Simulation summary

crystal & symmetry & case & expt. & theory & remark & result \\
\hline
Mo6SbSe8 & R-3 & - & - & GFN1-xTB (tight binding) & without LO-TO splitting & top zone-centre optical mode 289 cm-1 \\
NiCoB2 & Pmn2_1 & - & - & DFT-PBEsol & - & formation energy -0.38 eV atom⁻¹ \\
Sc2InAl3N6 & Cm & - & - & TPSS & - & harmonic mean of the directional hole effective masses 0.744 m0 \\
SrTi2SnS6 & P4/mmm & at 4 GPa & - & DFT-PBEsol & - & volume change -4.249 % \\
Mg3Au & P6_3/mmc & under biaxial strain of +1.6% in the (0001) plane & unstrained Mg3Au (P63/mmc): volume = 19.72 Å³/atom (diffraction) & EAM (force field) & - & cell volume per atom 23.3 Å³ per atom \\
CsLiSnN2 & P-4m2 & under biaxial strain of -0.5% in the (001) plane & - & PBE0@PBE & - & theoretical Eg (direct) 2.562 eV \\
In4AlSb5 & R3m & - & - & PET-OMat-S (machine-learned potential) & - & Voigt–Reuss–Hill shear modulus 17.72 GPa; modulus of elasticity (Hill average) 46.49 GPa; elastic stiffness c11 69.05 GPa; elastic stiffness c12 30.38 GPa; elastic stiffness c13 23.88 GPa; elastic stiffness c33 76.62 GPa \\
Fe2OF3 & Cmcm & -1% biaxial strain in the (001) plane & - & PET-OMat-S (machine-learned potential) & not the ground state & E_strain 1.241 meV per atom; average in-plane stress (σxx + σyy)/2 (tensile > 0) -1.663 GPa \\
HfZrS4 & - & sheet, isotropic in-plane strain of -3% & - & DFT-PBE & - & electron affinity 5.36 eV \\
MoSe2 & - & sheet & - & vdW-DF2 & without LO-TO splitting & top zone-centre optical mode 309 cm-1 \\
CsSbP2O8 & P-3 & +1.6% uniaxial strain along [0001], other dimensions held & - & DFT (r2SCAN) & - & harmonic mean of the directional hole effective masses 2.546 m0 \\
As4S3Se3 & - & sheet, isotropic in-plane strain of +2% & - & HSE06@PBE & doubtful & electron affinity 4.41 eV \\